* PdSn2 (I4_1/acd, #142): MS2 heat of formation -0.4 eV atom⁻¹; vs expt.: formation enthalpy -150 kJ/mol (at 300 K, by direct drop calorimetry)
* FeB-type YPt: PET-MAD (a learned potential that was trained on r2SCAN), at its own relaxed structure and not DFT's heat of formation -1.4 eV atom⁻¹; vs expt.: formation enthalpy -208 kJ/mol (powder, direct synthesis calorimetry at 1473 K)
* NaVSi2O6 (C2/c, #15): DFT (PBE) heat of formation -2.5 eV atom⁻¹
* alpha-GeTe: B3LYP (remark: it relaxed far from the starting structure) heat of formation -0.1 eV atom⁻¹; vs expt.: formation enthalpy -33.4 kJ/mol, or -0.173 eV/atom (298 K)
* Cd2SiO4 (Fddd, #70): PBE+D3 heat of formation -1.9 eV atom⁻¹
* zinc-blende AlN: r2SCAN-L heat of formation -1.5 eV atom⁻¹; vs expt.: AlN (hexagonal, P63mc): formation enthalpy -318 kJ/mol, or -1.65 eV/atom (298.15 K)
* RhPb (P6/mmm, #191): r2SCANh heat of formation -0.2 eV atom⁻¹; vs expt.: formation enthalpy -33 kJ/mol (high-temperature direct synthesis calorimetry)
* K2Ce(PO4)2 (I4_1/amd, #141): MS2 heat of formation -2.6 eV atom⁻¹
* vysotskite (PdS) (P4_2/m, #84): BLYP heat of formation -0.4 eV atom⁻¹; vs expt.: formation enthalpy -18 kcal/mol, or -0.39 eV/atom (298 K)
* monoclinic GaTe (C2/m, #12): rev-vdW-DF2 heat of formation -0.3 eV atom⁻¹; vs expt.: formation enthalpy -78.8 kJ/mol (298 K, calorimetry)
* Sr-åkermanite (Sr2MgSi2O7): revPBE+D3 heat of formation -3.0 eV atom⁻¹; vs expt.: formation enthalpy -921.74 kcal/mol (298 K)
* KSb5S8 (Pc): PBE0 heat of formation -0.4 eV atom⁻¹